When the (100) surface of ZnTa2O6 [P42/mnm] (7.1 Å film) is calculated with GW (G₀W₀@r2SCAN), the calculated electronic band gap is 5.9 eV. In experiments on bulk ZnTa2O6 (Pbcn), the band gap is 4.36 eV.

We ran HSE06 on a neutral P-on-Ir antisite (4-fold site) in LaIr2GeP [P4/nmm] (30-atom cell) and found that its density of states N(E) averaged over approximately E_F ± 0.4 eV is 0.351 states/eV per atom.

We ran PBEsol on the (101) surface of PrAgSb2 [P4/nmm] (8.0 Å film) and found that its average distance from each atom to its closest neighbor is 2.888 Å, its geometric slab thickness excluding atomic radii is 7.462 Å and its minimum interatomic distance is 2.692 Å.

We ran r2SCAN+rVV10 on a neutral Se vacancy (V_Se) (site 3 of 6) in Mo₂TiSe₆ [P3m1] (supercell of 36 atoms) and found that its avg. 1NN radial relaxation around the defect (+ outward, − inward) is -0.033 Å and its maximum host-atom displacement is 0.042 Å.

We ran r2SCAN on ZrCaAsPO₈ [Cm] and found that its ΔE_f is -2.7 eV/atom.

When Sc-site Ag (Ag_Sc) in discandium carbide [P-3m1] (1 out of 18) is calculated with HSE06, the density of states N(E) averaged over approximately E_F ± 0.4 eV is 0.445 states/eV per atom.

We ran HSE12s on the (100) surface of CaCo2BP [I4mm] (5.4 Å film) and found that its density of states N(E) averaged over approximately E_F ± 0.2 eV is 0.341 states/eV per atom.

We ran r2SCAN on Hg substituting for In in InFeF3 [Pm-3m] (1 in 8) (remark: doubtful: the cells may be in different spin or electronic states, so their differences needn't come from the stated change) and found that its density of states N(E) averaged over approximately E_F ± 0.4 eV is 0.488 states/eV per atom.

When a neutral S vacancy (V_S) (site 6 of 9) in W₄TaS₉Te [R3m] (45 atoms per supercell, pure elements as reference) is calculated with optB88-vdW (remark: doubtful: it includes the strain energy of another functional's geometry), the energy of formation is 3.3 eV.

We ran r2SCAN on Mo₂Ta₂SSe₆I [Cm] (far configuration) (remark: doubtful: the average over energy may be far from the value at the Fermi level itself, and can even change the other way) and found that its density of states N(E) averaged over approximately E_F ± 0.4 eV is 0.347 states/eV per atom.

When the (110) surface of IrRh2Pt [P4/mmm] (3.8 Å film) is calculated with PBEsol+DMFT, the largest paramagnetic-state d-shell local moment at long times is 0.221 Bohr magnetons, the max. instantaneous d moment is 1.316 Bohr magnetons and the quasiparticle mass enhancement factor m*/m_b is 1.180.

When the AlCu₁₁(10-10) surface [P-62m] (film 7.6 angstroms in thickness) is calculated with r2SCAN, the γ_surf is 1.8 J/m².

We ran r2SCAN on neutral H at an interstitial site (Hᵢ) in RuBaSbO₆ [P312] (supercell of 27 atoms) and found that its total magnetic moment per cell is 7.998 Bohr magnetons and its largest atomic spin magnetic moment is 1.972 Bohr magnetons.

When a neutral Rh vacancy (V_Rh) in Al₅RhZr [P4/mmm] (supercell of 28 atoms) is calculated with HSE06, the density of states N(E) averaged over approximately E_F ± 0.4 eV is 0.267 states/eV per atom.

We ran r2SCAN+D3(BJ) on In₂S₅ [C2/m] and found that its V/N is 24 A^3/atom.

We ran PET-MAD-S 1.6 (machine-learned potential) on a neutral Al vacancy (V_Al) (site 2 of 4) in Al₉TaTi₂ [Fmmm] (36 atoms per supercell, pure elements as reference) and found that its energy of formation is 2.3 eV.

When C-site B (B_C) in TiZrCSe [P6₃mc] (1 out of 8) is calculated with r2SCAN, the substitutional energy is 0.6 eV.

We ran PBEsol on VScP₂O₈ [C2/m] and found that its largest atomic spin magnetic moment is 1.562 Bohr magnetons.

When the Tl₃Ca(111) surface [Pm-3m] (film 16.5 angstroms in thickness) is calculated with MACE-MPA-0 (machine-learned potential), the γ_surf is 0.4 J/m².

We ran PET-OMat-S (machine-learned potential) on In-site Zn (Zn_In) in In₃Hf₁₀Sb₃ [P-62m] (1 out of 6) and found that its substitutional energy is -0.1 eV.

We ran PET-OMat-S (machine-learned potential) on Na2C2PN [Pmm2] and found that its V/N is 20 A^3/atom.

We ran r2SCAN on Te-site Bi (Bi_Te) in Zn₂Cd₂Se₃Te [C2] (1 out of 4) and found that its calculated ε(lowest unoccupied) − ε(highest occupied) is 0.000 eV.

We ran r2SCAN on AlB2-type manganese diboride and found that its lattice parameter a is 3.008 Å and its cell parameter along the c axis is 3.026 Å. Measurements on it find a = 3.009, c = 3.037 Å (hexagonal).

When the ZnAuCaSr(010) surface [Amm2] (film 8.6 angstroms in thickness) is calculated with MVS, the density of states N(E) averaged over approximately E_F ± 0.2 eV is 0.706 states/eV per atom.

We ran rev-vdW-DF2 on the AlRu₃Sc₂(100) surface [Cmmm] (film 4.3 angstroms in thickness) and found that its density of states N(E) averaged over approximately E_F ± 0.2 eV is 1.335 states/eV per atom.

When an atomically thin sheet of SnZrS₄ [P2₁/m] (1-layer) is calculated with LDA, the electron affinity (EA) is 5.5 eV.

When calcium molybdate [P4/nbm] is calculated with HSE06, the calculated electronic band gap is 4.5 eV. Measurements on CaMoO4 (tetragonal scheelite, I41/a) find a band gap of 3.79 eV (powder, UV-vis diffuse reflectance).

We ran r2SCAN+D3(BJ) on Mo₂Se₃Te [Pm] and found that its lattice parameter a is 6.095 Å, its unit cell dimension b is 3.318 Å, its cell parameter along the c axis is 6.623 Å, its density ρ is 6.898 g/cm^3, its average distance from each atom to its closest neighbor is 2.563 Å and its conventional unit-cell parameter β is 90.24 degrees.

When AgPtO₂ [C2/m] is calculated with PBEsol, the ΔE_f is -0.3 eV/atom.

We ran HSE06 on Te-site Se (Se_Te) (4-fold site) in Rh₃Te₈ [R-3] (1 out of 24) and found that its density of states N(E) averaged over approximately E_F ± 0.4 eV is 0.256 states/eV per atom.

We ran r2SCAN on the ZnCaBaAs₂(110) surface [Cmc2₁] (film 8.4 angstroms in thickness) and found that its γ_surf is 0.9 J/m².

We ran HSEsol on Ga₃ZnCa [I4mm] and found that its calculated electronic band gap is 0.0 eV.